First-principles data

| crystal | space group | system | functional | result | experiment |
|---|---|---|---|---|---|
| Ag2 As1 O6 Ta1 | P-1, #2 | - | SevenNet-l3i5 (machine-learned potential) | softest optical mode frequency at q = 0 (negative if unstable) 33.69 1/cm | - |
| Al1 Ga2 Mo3 Sb3 | Fmm2, #42 | under biaxial strain of -2.4% in the (100) plane, other dimensions fixed | r2SCAN meta-GGA | average DOS within approximately ±0.2 eV of the Fermi level 0.096 states/eV per atom; strain-induced change in total energy 26.71 meV/atom; half-trace of the in-plane stress tensor (compression negative) -11.16 GPa | - |
| antiferrodistortive SrTiO3 | - | - | r2SCAN meta-GGA | one-third of the trace of the high-frequency dielectric tensor 5.645; static refractive index n(0) averaged over directions 2.376; refractive index difference ne − no 0.003 | SrTiO3 (Pm-3m): refractive index = 2.49 (average index); SrTiO3 (cubic perovskite, Pm-3m): electronic permittivity = 5.1 (single crystal, ellipsometry); SrTiO3 (phase not stated): size of the birefringence = 0.0024 (single crystal, fully 18O-substituted, approximate low-temperature maximum, under 1.40 kV/cm along [110], rotating analyzer) |
| Ba3 Ni1 O4 | R-3c, #167 | +1.2% uniaxial strain parallel to [11-20] | r2SCAN meta-GGA | cell parameter a 7.824 Å; cell length c 16.63 Å; mass density 5.995 g/cm3; mean nearest-neighbour distance 2.273 Å; shortest Ni nearest-neighbour distance 1.816 Å; longest center-to-vertex distance in the Ni coordination polyhedron 1.821 Å | - |